Computed values

HSE06 run on TiTaMoAl in Pmmm finished: average volume per atom = 16 Å³ per atom
HSE12 run on ordered In0.5Ga0.5S in R3m, #160 finished: calculated energy gap = 2.3 eV
WC run on Hf2N2S in Immm, #71 finished: calculated energy gap = 1.9 eV
SevenNet-0 (machine-learned potential) run on BeSiP2 in Pna21, #33 finished: average volume per atom = 17 Å³ per atom
r2SCAN run on BiS2 in C2/c, #15 finished: min. optical phonon freq. at Γ (imag. as negative) = -74.18 cm-1
r2SCAN0 run on MgGa2GeN4 in Pm, #6, on the lattice of MgAl2GeN4 finished: calculated smallest valence-to-conduction band gap at the same k-point = 4.274 eV
r2SCAN+SOC run on ordered HgSe0.6Te0.4 in C2/m, #12 (remark: doubtful: it includes the strain energy of another functional's geometry) finished: formation energy per atom = -0.1 eV atom⁻¹
HSE06 run on Ga4NP2Sb in P3m1, -2% uniaxial strain along [1-100] finished: density of states within about 0.2 eV of the Fermi energy = 0.055 states/eV per atom, energy relative to the unstrained structure = 2.407 meV per atom, axial stress under uniaxial loading (tensile positive) = -2.201 GPa
PBEsol run on CuHg2ScSe4 in I-4, #82 finished: average volume per atom = 26 Å³ per atom
PET-OMat-S (machine-learned potential) run on LaAgCdSb2 in P3m1, #156 finished: average volume per atom = 29 Å³ per atom
r2SCAN+rVV10 run on Sn2SSe2Te in P3m1, #156 finished: min. optical phonon freq. at Γ (imag. as negative) = 21.97 cm-1
PBEsol run on CsKCd2Cl4Br2 in I4/mmm, #139 finished: average volume per atom = 29 Å³ per atom
HSE06 run on MgZnSi2Sb3P in P1, -1.6% uniaxial strain along [001] (remark: without LO-TO splitting) finished: highest optical phonon frequency at Γ = 453 cm-1
r2SCAN run on tetragonal FeSi2 finished: min. optical phonon freq. at Γ (imag. as negative) = 240.2 cm-1
r2SCAN run on MgLuNO in P4/mmm, #123, on the lattice of MgScNO finished: calculated smallest valence-to-conduction band gap at the same k-point = 0.730 eV
N12 run on Cd3Hg2S4Te in Imm2, at 2 GPa (remark: doubtful: the gap is so narrow that the bands may be crossed or inverted) finished: calculated energy gap = 0.1 eV
DSH run on Cs2SeCl4Br2 in I4/mmm, #139 finished: calculated energy gap = 3.9 eV
SOGGA run on Cs2K2ZnBi2 in R-3m finished: min. optical phonon freq. at Γ (imag. as negative) = 19.49 cm-1
r2SCAN run on CuTaO3 in C2/m, #12 finished: formation energy per atom = -2.3 eV atom⁻¹
PBEsol run on 15R-ZnS in R3m, #160, -0.8% biaxial strain in the (0001) plane finished: min. optical phonon freq. at Γ (imag. as negative) = 47.97 cm-1, one-third of the trace of the high-frequency dielectric tensor = 6.043, static refractive index n(0) averaged over directions = 2.458, ne − no = 0.034 [measured: unstrained ZnS (phase not stated): refractive index = 2.356 (298 K); unstrained ZnS (wurtzite, P63mc): size of the birefringence = 0.02; unstrained ZnS (zincblende, F-43m): electronic permittivity = 5.14]
MS-B86bl run on BaSi2 in P6/mmm, #191, -3% biaxial strain in the (11-20) plane, other dimensions held (remark: doubtful) finished: energy relative to the unstrained structure = 19.38 meV per atom
PET-MAD-S 1.6 (machine-learned potential) run on GeSi9C2 in Pmm2, +1.6% uniaxial strain along [100] finished: average volume per atom = 17 Å³ per atom
r2SCAN run on α-quartz SiO2 in P3221, #154 finished: average volume per atom = 13 Å³ per atom [measured: volume = 12.58 Å³/atom (diffraction)]
HSE06 run on BaCoIn3 in Pm-3m, on the lattice of BaRuIn3 (remark: doubtful) finished: spin polarization near EF = 71.90 %
MEAM (force field) run on L12 Pt3Al, -1.5% uniaxial strain along [111] finished: energy relative to the unstrained structure = 2.584 meV per atom, axial stress under uniaxial loading (tensile positive) = -3.837 GPa
PET-OMat-S (machine-learned potential) run on Zr2Co2Zn in C2/m finished: average volume per atom = 16 Å³ per atom
PET-MAD-S 1.6 (machine-learned potential) run on ordered Mg0.5Zn0.5O in Cmmm, #65, at 1.5 GPa finished: average volume per atom = 12 Å³ per atom
rVV10 run on MoOBr2I2 in C2/m, +1.5% biaxial strain in the (001) plane, other dimensions held (remark: without LO-TO splitting) finished: highest optical phonon frequency at Γ = 404 cm-1
PET-MAD-S 1.6 (machine-learned potential) run on Pb3GeSSe3 in Cm finished: average volume per atom = 28 Å³ per atom
PBEsol run on In4Sn3GeBi4 in Cm, #8 finished: formation energy per atom = 0.1 eV atom⁻¹
HLE17 run on Au2In2Se3S in Pm finished: orientationally averaged effective hole mass (harmonic average) = 0.747 m_0
PBEsol+SOC run on CaScZn4 in Pmmm, #47 finished: density of states within about 0.2 eV of the Fermi energy = 0.574 states/eV per atom